First-principles data

Ga2CoRh4Mg (space group P4/mmm) by LDA (VWN) -> density of states within about 0.2 eV of the Fermi level 0.831 states/eV per atom, spin polarisation near the Fermi level -56.91 %, largest spin moment on one atom 1.945 μB
Ni2AuSn4 (space group R-3m), at 2.5 GPa by DFT (PBEsol) -> density of states within about 0.2 eV of the Fermi level 0.354 states/eV per atom
delafossite CoPdO2 (space group R-3m), +4.5% shear strain between [1-100] and [0001] by hybrid DFT (HSE06) -> density of states within about 0.2 eV of the Fermi level 0.077 states/eV per atom, energy relative to the unstrained cell 4.414 meV/atom, shear stress 3.103 GPa
NbVCN (space group C2/m), at 3 GPa by DFT (r2SCAN) -> density of states within about 0.2 eV of the Fermi level 0.356 states/eV per atom
AlCr2V3 (space group P4/mmm) by DFT (PBEsol) -> density of states within about 0.2 eV of the Fermi level 0.786 states/eV per atom, shear modulus (Hill average) 66.71 GPa, Young's modulus (Hill average) 179.9 GPa, elastic constant C11 348.7 GPa, elastic constant C12 125.9 GPa, elastic constant C13 136.2 GPa
SnPbAl2Rb2 (space group P4mm), +2.25% shear strain between [110] and [001] by DFT (PBEsol) (remark: doubtful) -> density of states within about 0.2 eV of the Fermi level 0.177 states/eV per atom
Hg2Mg2Sr (space group I4/mmm), +2.4% biaxial strain in the (100) plane by r2SCAN+D4 (remark: doubtful: the k-mesh, or the interpolation on it, may be too coarse) -> density of states within about 0.2 eV of the Fermi level 0.531 states/eV per atom
CuSmGe (space group P4/nmm) by hybrid DFT (HSE06) (remark: not the ground state) -> density of states within about 0.2 eV of the Fermi level 0.404 states/eV per atom, spin polarisation near the Fermi level 39.34 %, largest spin moment on one atom 5.203 μB
LaPdSi2 (space group Cmcm) by HSE12+SOC (remark: doubtful: the k-mesh, or the interpolation on it, may be too coarse) -> density of states within about 0.2 eV of the Fermi level 0.312 states/eV per atom
CaF2-type platinum dialuminide, +1% uniaxial strain along [111] by BEEF-vdW -> density of states within about 0.2 eV of the Fermi level 0.401 states/eV per atom, mean Fermi velocity 9.895 10⁵ m/s, energy relative to the unstrained cell 0.831 meV/atom, uniaxial stress, positive in tension 1.322 GPa
AlFe2B2 MAB phase, +2.4% biaxial strain in the (001) plane by DFT (PBEsol) -> density of states within about 0.2 eV of the Fermi level 0.602 states/eV per atom, spin polarisation near the Fermi level -8.54 %, largest spin moment on one atom 1.079 μB, energy relative to the unstrained cell 14.29 meV/atom, mean in-plane stress, positive in tension 10.04 GPa; vs expt.: AlFe2B2 (Cmmm): ordered moment 1.3 μB (for Fe, at 8 K, by neutron diffraction, on a powder)
Ir5TaV4 (space group P4/mmm) by optB88-vdW -> density of states within about 0.2 eV of the Fermi level 1.068 states/eV per atom